Computed values

The (110) surface of MgScZr2 [Pmm2] (7.7 Å film) was studied in DFT-r2SCAN, where its DOS near EF (about ±0.2 eV) equals 1.327 states/eV per atom. Within HSE12s+SOC, a slab model of the (110) surface of ZnSr2Ba (~8 Å thick, indexed on the ordered crystal's axes) is found to have a DOS near EF (about ±0.2 eV) of 1.032 states/eV per atom. Within r2SCAN+SOC, the Zr2ScN3(10-10) surface [P-3m1] (d_slab = 11.1 Å) is found to have a DOS near EF (about ±0.2 eV) of 0.346 states/eV per atom. Within DFT (LDA), the (110) surface of IrRhZnSi [F-43m] (8.4 Å film) is found to have a DOS near EF (about ±0.2 eV) of 0.462 states/eV per atom. Within DFT-PBEsol, the (110) surface of TiFeCuAl [F-43m] (16.6 Å film) is found to have a DOS near EF (about ±0.2 eV) of 0.834 states/eV per atom. Ru2NpSi2 [I4/mmm] was studied in v2-sregTM, where its DOS near EF (about ±0.2 eV) equals 0.725 states/eV per atom, its DOS spin polarization near EF equals 28.35 % and its largest atomic spin magnetic moment equals 3.507 μ_B. Experimentally, Ru2NpSi2 (I4/mmm) has an ordered moment of 1.5 μB (for Np). Within DFT-r2SCAN, a slab model of the (010) surface of Nb2C (around 8 Å in thickness) is found to have a DOS near EF (about ±0.2 eV) of 0.624 states/eV per atom. Al4Ni2HfY [Amm2] was studied in OFR2, where its DOS near EF (about ±0.2 eV) equals 0.280 states/eV per atom. Within DFT-r2SCAN, the (110) surface of MgLa2Al [P4/mmm] (5.3 Å film) is found to have a DOS near EF (about ±0.2 eV) of 0.878 states/eV per atom. Within HSEsol, the IrRu2Si3(101) surface [P4/mmm] (d_slab = 11.2 Å) is found to have a DOS near EF (about ±0.2 eV) of 0.156 states/eV per atom. The (110) surface of Co4Ga3Al [P4/mmm] (8.0 Å film) was studied in DFT-r2SCAN, where its DOS near EF (about ±0.2 eV) equals 0.640 states/eV per atom. the Cu8Ag(0001) surface [R-3] (d_slab = 18.8 Å) was studied in SOGGA, where its DOS near EF (about ±0.2 eV) equals 0.320 states/eV per atom. Within DFT (LDA), the AgBa2Si(11-20) surface [R3m] (d_slab = 6.8 Å) is found to have a DOS near EF (about ±0.2 eV) of 0.495 states/eV per atom. The (110) surface of MoPd8 [I4/mmm] (11.6 Å film) was studied in TM, where its DOS near EF (about ±0.2 eV) equals 0.956 states/eV per atom. the CoTa2(100) surface [I4/mcm] (d_slab = 9.1 Å) was studied in DFT-r2SCAN, where its DOS near EF (about ±0.2 eV) equals 1.005 states/eV per atom. Within MS-PBEl, the PtTiBa(101) surface [P4/nmm] (d_slab = 11.6 Å) is found to have a DOS near EF (about ±0.2 eV) of 1.264 states/eV per atom.